Measurements on PbF4 (I4/mmm) at ambient pressure find a volume of 14.48 Å³/atom (diffraction).
Q: What does PBE+D3(BJ) give for tetragonal lead(IV) fluoride (I4/mmm, no. 139) (at 8 GPa)?
A: The mean atomic volume is 12.9 A^3/atom.

Task: estimate the HSE06@PBE result for CaTeO4 (P6222).
Answer: calculated minimum direct energy gap 4.221 eV

Task: estimate the GLLB-SC result for orthorhombic YAgSTe (Pmm2, no. 25) (+2% biaxial strain in the (001) plane).
Answer: direction-averaged hole mass mh (harmonic mean) 0.643 m0

Task: estimate the PBE result for tetragonal sodium lanthanum hafnium oxide NaLaHf2O6 (P4/mmm, no. 123) (at 12 GPa).
Answer: length of lattice vector a 3.992 angstrom, ρ_calc 7.867 g cm⁻³, mean distance to the closest neighbouring atom 2.163 angstrom and ⟨d⟩ from the Hf site to its 6 NNs 2.023 angstrom

Q: What does SCAN give for orthorhombic hafnium zirconium tungsten phosphide HfZrW2P4 (Pmm2, no. 25) (-2.25% biaxial strain in the (010) plane)?
A: The calculated electronic band gap is 0.00 eV.

Task: estimate the r2SCAN+rVV10 result for MoPI (P-6m2).
Answer: net spin moment 0.38 Bohr magnetons per atom

Q: What does PBE give for a two-dimensional crystal of bismuth sulphide (+3% uniaxial strain along a shortest lattice vector)?
A: The conduction band minimum below the vacuum level is 5.51 eV.

Q: What does PBE0 give for monoclinic ordered InAs0.25P0.75 (Cm, no. 8) (Cm order with 46% unlike pairs) (remark: doubtful: it includes the strain energy of another functional's geometry)?
A: The relative energy taking the Cm atomic ordering with 42% unlike-species pairs as zero is -0.919 meV/atom.

Task: estimate the SevenNet-l3i5 (machine-learned potential) result for rhombohedral hafnium niobium oxide HfNbO4 (R-3m, no. 166) (remark: without LO-TO splitting).
Answer: highest phonon wavenumber at q = 0 (without LO–TO splitting) 566 1/cm

Task: estimate the r2SCAN result for Heusler Rh2CuSn (Fm-3m, no. 225) (+2.4% biaxial strain in the (001) plane).
Answer: lowest optical phonon frequency at Γ (imaginary shown as negative) 153.9 1/cm

Q: What does PBEsol give for PbZnS2 (R-3m)?
A: The ρ_calc is 6.873 g cm⁻³, the mean distance to the closest neighbouring atom is 2.653 angstrom, the length of lattice vector a is 3.821 angstrom, the lattice parameter c is 19.30 angstrom and the ⟨d⟩ from the S site to its 6 NNs is 2.741 angstrom.

Task: estimate the PET-OMat-S+D3(BJ) (machine-learned potential) result for WMoS2Se2 (P3m1) (-1% biaxial strain in the (0001) plane).
Answer: E_strained − E_unstrained 2.833 meV/atom and mean biaxial stress (tension positive) -2.482 GPa

Q: What does PBEsol give for a sheet of HfSe2?
A: The IP is 5.46 eV.

Q: What does PBE give for tetragonal Cu-Al compound CuAl3 (I4/mmm, no. 139)?
A: The density of states within about 0.2 eV of the Fermi energy is 0.340 states/eV per atom, the average Fermi velocity is 12.78 10⁵ m/s, the direction-averaged ωp is 10.36 eV, the free-carrier plasma energy in the ab plane is 10.55 eV, the intraband plasma energy for polarisation parallel to the c axis is 9.956 eV and the bulk resistivity × MFP, directional mean is 6.296 10⁻¹⁶ Ω m².

Q: What does PBEsol give for monoclinic tantalum vanadium molybdenum oxide TaVMoO8 (Cm, no. 8) (-4.5% biaxial strain in the (100) plane)?
A: The electron effective mass m* is 1.01 m0.

Q: What does PBEsol+D3(BJ) give for InGaN2 (P4/mmm) (at 10 GPa) (remark: doubtful)?
A: The density of states within about 0.2 eV of the Fermi energy is 0.080 states/eV per atom.